DFT results

When B2 ZrRu (Pm-3m) (biaxially strained by +3% in the (001) plane) is calculated with WC, the density of states within about 0.2 eV of the Fermi energy is 0.340 states/eV per atom, the strain energy per atom is 35.35 meV per atom and the ⟨σ_∥⟩ (tension positive) is 10.61 GPa. When ScAlN2 (R-3m) (biaxially strained by +1.6% in the (0001) plane) is calculated with GGA-PBEsol, the direction-averaged hole mass m_h (harmonic mean) is 0.474 mₑ, the strain energy per atom is 8.288 meV per atom and the ⟨σ_∥⟩ (tension positive) is 8.509 GPa. When wurtzite MgTe is calculated with PBE+D3(BJ), the CBM effective mass is 0.18 mₑ. When zinc-blende GaP is calculated with GW (G0W0@LDA), the computed min. direct gap is 2.642 eV. Experimentally, GaP (F-43m) has a smallest direct gap of 2.78 eV (298 K, at zone centre). We ran PET-OMAD-S (machine-learned potential) on Al3AsSb2 (P3m1) and found that its Hill-averaged shear modulus G_H is 29.46 GPa, its VRH-averaged elastic modulus E is 74.82 GPa, its elastic constant C11 is 98.20 GPa, its elastic constant C12 is 33.98 GPa, its elastic constant C13 is 29.09 GPa and its elastic constant C33 is 107.3 GPa. When Ti2Mg (P6_3/mmc) is calculated with GGA-PBE, the magnetization M is 0.40 Bohr magnetons per atom. We ran GGA-PBE on TaTiGe2Si2 (F222) and found that its ΔE_f is -0.40 eV/atom. We ran r²SCAN on WMoN (R3m) (on the lattice of TaMoN) and found that its min. optical phonon freq. at Γ (imag. as negative) is 97.43 cm-1, its phonon-induced electrical resistivity parallel to the basal plane at room temperature is 38.40 uOhm cm, its 300 K lattice-scattering resistivity along c is 56.95 uOhm cm, its EPC constant λ is 0.733 and its electronic mean free path at room temperature is 2.978 nm. When rock-salt RbI (Fm-3m) is calculated with PBE+SOC, the computed bandgap energy is 3.63 eV. When it is measured, the optical gap is 5.7 eV (lowest absorption peak). When hcp Mg (P63/mmc) (+0.5% biaxial strain in the (0001) plane) is calculated with r²SCAN (remark: without LO-TO splitting), the ω_max(Γ) is 263 cm-1. Experiment gives unstrained Mg (hcp, P63/mmc) a highest zone-centre phonon of 7.23 THz (290 K, Γ3+ mode, from force-constant fit to measured phonon data). When Rb2PtC2 (P-3m1) is calculated with AM05, the V/N is 26.4 Å³ per atom. Experiment gives it a volume of 26.08 Å³/atom (diffraction). We ran r²SCAN on rock-salt TiC (pressure: 3 GPa) and found that its density of states within about 0.2 eV of the Fermi energy is 0.129 states/eV per atom, its direction-averaged Drude plasma frequency is 3.821 eV and its product of resistivity and electron mean free path, averaged over directions is 23.30 10⁻¹⁶ Ω m².